Task: estimate the vdW-DF result for Ga4Na [I4/mmm, no. 139].
Answer: energy of formation -0.16 eV/atom

Task: estimate the DFT (PBEsol) result for PdSb2 [Pnnm, no. 58] ([010] axis strained uniaxially by -1.2%).
Answer: theoretical band gap 0.00 eV
Measurements on unstrained PdSb2 (Pa-3) find a band gap of 0 eV (a metal, no gap).

Q: What does DFT (PBEsol) give for Al2AsIn2PSb2 [Fmm2, no. 42] ([100] axis strained uniaxially by -2%)?
A: The volume is 27.4 Å³/atom.

Q: What does vdW-DF-C09 give for HfMo2Si6 [C222, no. 21]?
A: The volume is 14.3 Å³/atom.

Task: estimate the WC result for hcp Ca [P63/mmc, no. 194].
Answer: mean Fermi velocity 3.285 10⁵ m/s

Q: What does r2SCAN-L give for As2MgO6 [P-31m, no. 162]?
A: The energy of formation is -1.68 eV/atom.

Q: What does r2SCAN+SOC give for Al5RhRu4 [P4/m, no. 83]?
A: The energy of formation is -0.82 eV/atom.

Q: What does RS-DDH give for pyrite-type O2Zn (biaxially strained by +3% in the (001) plane, cell otherwise fixed)?
A: The theoretical band gap is 5.10 eV.
When O2Zn (Pa-3) is measured, the band gap is 4.5 eV (nanostructure, optical measurement).